mTASK gives As<sub>2</sub>Bi<sub>4</sub>Te<sub>3</sub> (P-3m1) a hole effective mass m<sub>h</sub>* harmonically averaged over directions of 0.124 mₑ.

DFT (PBEsol) predicts that F<sub>6</sub>GaY (Fm-3m) (remark: doubtful) has a hole effective mass m<sub>h</sub>* harmonically averaged over directions of 3.766 mₑ.

PET-MAD-S 1.6 (machine-learned potential) predicts that Ca<sub>2</sub>In (Pnma) (+1% (001) biaxial strain) has an average volume per atom of 32.5 Å3/atom. Experiment gives unstrained Ca2In (Pnma) a volume of 32.53 Å³/atom (diffraction).

PET-OMat-S (machine-learned potential) predicts that BaCu4P2 (R-3m) (-3% biaxial strain in the (0001) plane) has an average volume per atom of 16.2 Å3/atom.

rMS-RPBEl predicts that Ni<sub>2</sub>Pd (P-3m1) (+1.5% (0001) biaxial strain) has a density of states within about 0.2 eV of the Fermi energy of 1.192 states/eV per atom, a mean carrier speed at the Fermi energy of 3.084 10⁵ m/s, a degree of spin polarisation around E<sub>F</sub> of -71.77 % and a maximum site-projected spin moment of 0.836 Bohr magnetons.

AM05 gives Cs<sub>2</sub>H<sub>6</sub>MnNa (P-3m1) (-1.5% (0001) biaxial strain) an average volume per atom of 19.1 Å3/atom.

DFT (r2SCAN) predicts that HgZn3MnZr (#160) (uniaxial ε_[0001] = +2.4%, ε_⊥ = 0) has a calculated energy gap of 0.00 eV.

PET-MAD-S 1.6 (machine-learned potential) gives As<sub>4</sub>CaCu<sub>5</sub> (P-3m1) an average volume per atom of 17.3 Å3/atom.

DFT (LDA) predicts that Pt<sub>7</sub>Sc (Fm-3m) has an average volume per atom of 14.9 Å3/atom.

DFT (PBEsol) predicts that AlBaO<sub>4</sub>Y (Imma) has a calculated energy gap of 2.27 eV.

DFT (r2SCAN) predicts that N<sub>4</sub>Sc<sub>3</sub>Sn<sub>2</sub> (R-3m) has a ΔE<sub>f</sub> of -0.95 eV/atom.

ωB97X gives CdMg<sub>2</sub>S<sub>4</sub>Zn (Cm) a calculated direct band gap of 7.877 eV.

DFT (r2SCAN) gives AlAu<sub>3</sub>O<sub>6</sub> (P-1) a bulk elastic modulus of 145 GPa.

DFT (LDA) gives C7H8P4Te (P21) a m<sub>e</sub>* of 3.81 mₑ.

PET-OMAD-S (machine-learned potential) predicts that HfMo3N4 (C2/m) (-2% uniaxial strain along [001]) has an E<sub>strained</sub> − E<sub>unstrained</sub> of 5.168 meV per atom and an applied uniaxial stress (σ > 0 for tension) of -8.163 GPa.

rev-vdW-DF2+SOC predicts that antimonyl bromide (SbOBr) (P4/nmm) has a calculated direct band gap of 1.827 eV.

DFT (PBEsol) gives Co<sub>3</sub>O<sub>8</sub>P<sub>2</sub> (Cmce) a magnetic moment per atom of 0.69 μ_B/atom.

hybrid DFT (HSE06) predicts that Cs<sub>2</sub>F<sub>5</sub>KOZr (I4mm) has a lattice parameter a of 6.607 Å, a lattice parameter c of 9.422 Å, a density ρ of 4.095 g/cm^3 and an average nearest-neighbour interatomic distance of 2.332 Å.

DFT (r2SCAN) gives Fe<sub>8</sub>GaGe<sub>2</sub> (Immm) an average volume per atom of 12.8 Å3/atom.

DFT (PBEsol) predicts that GeMnNi (P6<sub>3</sub>/mmc) (↑↑ spin arrangement) has a maximum site-projected spin moment of 2.580 Bohr magnetons, a density of states within about 0.4 eV of the Fermi energy of 0.695 states/eV per atom and a degree of spin polarisation around E<sub>F</sub> of -17.42 %.

N12-SX gives InNa<sub>2</sub>ScSe<sub>4</sub> (I-4) (remark: doubtful: it relaxed to a cell whose proportions differ from the given one's by over 8%) a calculated energy gap of 3.15 eV.

hybrid DFT (HSE06) predicts that MgAgAs-type GePtTi (+3.6% shear, axes [001] and [110]) has a calculated energy gap of 1.51 eV.

rVV10 predicts that carbon dioxide (CO<sub>2</sub>) (Pbcn) (-1.5% (100) biaxial strain) has a m<sub>e</sub>* of 0.71 mₑ.

r²SCAN+D4 gives C<sub>8</sub>H<sub>4</sub>N<sub>2</sub>S<sub>2</sub> (P2<sub>1</sub>/c) (pressure: 4.5 GPa) a m<sub>e</sub>* of 3.49 mₑ.